Compound  Symmetry  Case  Method  Result  experimental value
(0001) Hf2Mn3Al surface  R-3m  -  r²SCAN  surface energy γ 2.4 J/m^2  -
NaPb2O4  R-3m  -  r²SCAN  bulk modulus K 67 GPa  -
nickel disulphide  Pnnm  -  r²SCAN  calculated minimum direct band gap 0.51 eV  -
manganese monophosphide  P63/mmc  -  r²SCAN  bulk modulus K 71 GPa  MnP (MnP-type orthorhombic, Pnma): bulk modulus = 116 GPa (high-pressure diffraction)
MnFeAl2  I4/mmm  double counting: fixed, bands: r2scan, kelvin: 600  r²SCAN+DMFT at 600 K with a fixed double counting, paramagnetic  DMFT bandgap E_g in the PM phase 0.0 eV; largest long-lived local moment along one axis in paramagnetic DMFT 1.90 Bohr magnetons; highest DMFT-calculated instantaneous local moment along the quantization axis 2.46 Bohr magnetons  -
Cs2KScF6  Fm-3m  -  r²SCAN  bulk modulus K 38 GPa  -
FeP2O7  P21  -  r²SCAN+U  bulk modulus K 59 GPa  -
Ca4AuSb3  P-31m  -  r²SCAN  V/N 33 A^3/atom  -
Ba2HfOS3  Cmcm  -  r²SCAN  V/N 24 A^3/atom  -
FeHf2ZrN5  C2/m  -  r²SCAN  maximum magnetic moment on an individual atom 3.25 Bohr magnetons; μ_0M_s 0.00 T; energy gain of the FM state over the most stable alternative spin configuration -444 meV per magnetic atom  -
CaMn2Co5  P63/mmc  -  r²SCAN  E_form 0.1 eV/atom  -
Ba2La2NiAs4  P21/m  -  r²SCAN  density 5.62 g cm⁻³; decomposition energy ΔE_d (compound minus competing phases) 62 meV/atom; atomization energy per atom 4.47 eV/atom; N(E_F) 0.35 per eV per atom  -
Ir3Pt2P2  P4/nmm  -  r²SCAN+rVV10  E_form -0.4 eV/atom  -
CsYMo2O8  Pccm  -  HSE  calculated minimum direct band gap 5.00 eV  -
Sr2LaGaS5  I4/mcm  -  r²SCAN  density 4.31 g cm⁻³; decomposition energy ΔE_d (compound minus competing phases) 107 meV/atom; atomization energy per atom 4.75 eV/atom  -
Y2Ir3In  R-3m  -  r²SCAN  density 12.60 g cm⁻³; decomposition energy ΔE_d (compound minus competing phases) 130 meV/atom; atomization energy per atom 6.04 eV/atom; N(E_F) 0.65 per eV per atom  -